DFT results

Task: estimate the MACE-MPA-0 (machine-learned potential) result for LiPt<sub>4</sub>PBi<sub>2</sub> [P4/mmm, tetragonal].
Answer: volume 24.9 Å³/atom

Q: What does DFT (PBE) give for HfZrN<sub>2</sub> [P-6m2, hexagonal] (+0.5% uniaxial strain along [1-100])?
A: The volume is 12.0 Å³/atom.

Task: estimate the SevenNet-l3i5 (machine-learned potential) result for Pb2ZrTiO6 [P4/mmm] (at 9 GPa).
Answer: volume 13.1 Å³/atom

Task: estimate the DFT (PBEsol) result for In<sub>2</sub>AlP<sub>2</sub>Sb [Imm2, orthorhombic].
Answer: volume 26.3 Å³/atom

Q: What does SevenNet-l3i5+D3(BJ) (machine-learned potential) give for WMoSe<sub>4</sub> [P-6m2, hexagonal] (+1% biaxial strain in the (0001) plane)?
A: The volume is 20.3 Å³/atom.

Q: What does vdW-DF-cx give for 1T-SnSSe?
A: The volume is 24.2 Å³/atom.

Q: What does GFN1-xTB (tight binding) give for Ge<sub>5</sub>Si<sub>3</sub> [P3m1, trigonal] (-3.6% uniaxial strain along [0001])?
A: The volume is 22.9 Å³/atom.

Q: What does DFT-LDA give for B2 CoFe [Pm-3m] (at 4.5 GPa)?
A: The volume is 10.4 Å³/atom.
In experiments on CoFe (Pm-3m) at ambient pressure, the volume is 11.66 Å³/atom (diffraction).

Q: What does DFT (PBE) give for Ga<sub>3</sub>PSb<sub>2</sub> [C222, orthorhombic]?
A: The volume is 26.7 Å³/atom.

Q: What does PBE+D3(BJ) give for WNbS<sub>3</sub>Se [Cm, monoclinic]?
A: The volume is 18.3 Å³/atom.

Q: What does SevenNet-l3i5+D3(BJ) (machine-learned potential) give for MgZn<sub>3</sub>S<sub>4</sub> [Pmn2<sub>1</sub>, orthorhombic]?
A: The volume is 20.2 Å³/atom.

Task: estimate the PET-OMAD-S (machine-learned potential) result for As (arsenic) [Pm-3m, cubic].
Answer: volume 19.6 Å³/atom
Experiment gives As (R-3m) a volume of 21.53 Å³/atom (diffraction).